DFT results

monoclinic Cs2InScTe4 (space group C2) was studied in DFT-PBEsol, where its transverse wave speed cT in a polycrystalline solid equals 1.118 km s⁻¹ and its elastic-constant Debye temperature TD equals 106.8 K. monoclinic BrCl2In (space group Cm) was studied in rVV10, where its average volume per atom equals 29 Å^3/atom. hexagonal CoGeV (space group P63/mmc) (-2.4% equibiaxial strain in (0001), other strain components zero) was studied in vdW-DF3-opt1 (remark: doubtful: the average over energy may be far from the value at the Fermi level itself, and can even change the other way), where its DOS near EF (about ±0.2 eV) equals 0.995 states/eV per atom. orthorhombic O3Sr (space group Aea2) was studied in r2SCAN+D4, where its total (electronic + ionic) dielectric constant equals 9. Within SevenNet-l3i5 (machine-learned potential), tetragonal MoNi4ReTi6 (space group I4/mmm) is found to have a highest Γ-point phonon frequency of the simulation cell of 246.6 cm⁻¹. Within DFT-HSE06, RhCu5 (space group P4/mmm) is found to have an average volume per atom of 12 Å^3/atom. Within HISS, orthorhombic GaSiTi (space group Cmcm) (+2.4% (001) biaxial strain) is found to have an average volume per atom of 15 Å^3/atom. Within PBEsol+DMFT, TaRhCoCu (space group F-43m) is found to have a maximum long-time d-shell magnetic moment in the paramagnetic phase of 0.121 μ_B, a largest equal-time local magnetic moment of any d shell of 1.444 μ_B and a m*/m_band of 1.218. orthorhombic Cl3Cs2FH2 (space group Fmm2) was studied in DFT-HSE06, where its calculated energy gap equals 6.1 eV. Within r2SCAN+D3(BJ), cubic AtClH8N2 (space group F-43m) (under 1.5 GPa) is found to have an average volume per atom of 11 Å^3/atom. trigonal As3Ga5InP3 (space group P3m1) was studied in DFT-PBEsol (remark: without LO-TO splitting), where its highest-frequency Γ mode without LO–TO splitting equals 365 cm⁻¹. Experimentally, Si2Zr (Cmcm) has a resistivity of 35 μΩ cm (295 K). Experimentally, Si2Zr (phase not stated) has a resistivity of 35 μΩ cm (single crystal, high-purity bulk). hexagonal Si2Zr (space group P6422) was studied in DFT-r2SCAN, where its ab-plane electron-phonon resistivity at 300 K equals 23.40 uOhm cm, its e-ph resistivity at 300 K (I ∥ c) equals 32.65 uOhm cm, its electron-phonon coupling parameter equals 0.535 and its electronic MFP λe (T = 300 K) equals 5.658 nm. Within r2SCAN+D3(BJ)-ATM, trigonal Al2GaN4Sc (space group P3m1) is found to have a ΔEf of -1.4 eV per atom. Measurements on HfSi2 (Cmcm) find a volume of 16.23 Å³/atom (diffraction). Within OFR2, C49 HfSi2 is found to have an average volume per atom of 16 Å^3/atom. orthorhombic NbSi4Ti (space group F222) was studied in DFT-PBEsol, where its ΔEf equals -0.7 eV per atom. Within PET-OMat-S (machine-learned potential), L12 GeNi3 (uniaxially strained by +1.6% along [111], zero transverse strain) is found to have a frequency of the lowest Γ-point optical mode (negative values denote imaginary frequencies) of 153.7 cm⁻¹. Within DFT-PBEsol, tetragonal ordered ZnSe0.125Te0.875 (space group P-42m) is found to have a directionally averaged hole effective mass (harmonic mean) of 0.185 m_0, a G_VRH of 24.60 GPa, an isotropic Young's modulus in the Voigt–Reuss–Hill (VRH) scheme of 63.73 GPa, a single-crystal elastic constant C11 of 73.22 GPa and a single-crystal elastic constant C12 of 41.25 GPa. hexagonal AsBGaN (space group P-6m2) (+1% (0001) biaxial strain) was studied in DFT (LDA), where its average volume per atom equals 16 Å^3/atom. orthorhombic Pt6TaV (space group Cmmm) was studied in DFT-r2SCAN, where its net magnetization equals 0.2 μ_B/atom. Within r2SCAN+D3(BJ), orthorhombic Al2CuIr (space group Cmme) is found to have a ΔEf of -0.7 eV per atom. Within MACE-MPA-0 (machine-learned potential), BaHfAs2O8 (space group C2/m) is found to have a ΔEf of -2.4 eV per atom. Within DFT-r2SCAN, hexagonal ordered TaAs0.4P0.6 (space group P-6m2) (remark: doubtful) is found to have a bulk resistivity at room temperature of 23 uOhm cm. MnC2 (space group P6/mmm) (on the lattice of MnB2) was studied in DFT-HSE06, where its calculated energy gap equals 0.0 eV. Within DFT-r2SCAN, monoclinic Be3F4H4Mg (space group C2) is found to have an average high-frequency dielectric constant of 2.020 and a n∞ (orientational average) of 1.421. GdAsO4 (space group I41/amd) was studied in SOGGA, where its net magnetization equals 1.2 μ_B/atom. Within DFT-PBEsol, monoclinic ordered Rb0.5K0.5O3 (space group C2/m) is found to have a ΔEf of -0.7 eV per atom. Within PET-OMAD-S (machine-learned potential), tetragonal Cu7Ir (space group P4/mmm) (remark: without LO-TO splitting) is found to have a highest-frequency Γ mode without LO–TO splitting of 250 cm⁻¹. orthorhombic O4ScV (space group Cmcm) was studied in TPSS (remark: doubtful: it includes the strain energy of another functional's geometry), where its total-energy difference E − E_I41/amd equals 7.61 meV per atom. Within HISS, trigonal CGe5Si2 (space group P3m1) (uniaxial strain ∥ [11-20]: -0.75%) is found to have a calculated energy gap of 0.0 eV. Within PBEsol+DMFT, Fe2Sb (space group P4/nmm) is found to have a maximum long-time d-shell magnetic moment in the paramagnetic phase of 2.366 μ_B and a largest equal-time local magnetic moment of any d shell of 2.633 μ_B. Within DFT-HSE06, monoclinic AlGaIn4N6 (space group Pm) (uniaxial strain ∥ [100]: -1%) is found to have a cell length a of 5.833 Å, a b lattice parameter of 3.396 Å, a c of 8.330 Å, a ρ_calc of 6.441 g cm⁻³, an average nearest-neighbor distance of 2.012 Å and a shortest N–X distance (X in the first shell) of 1.903 Å. orthorhombic AuCuPt4Sn2 (space group Amm2) was studied in SevenNet-l3i5 (machine-learned potential), where its frequency of the lowest Γ-point optical mode (negative values denote imaginary frequencies) equals 28.16 cm⁻¹.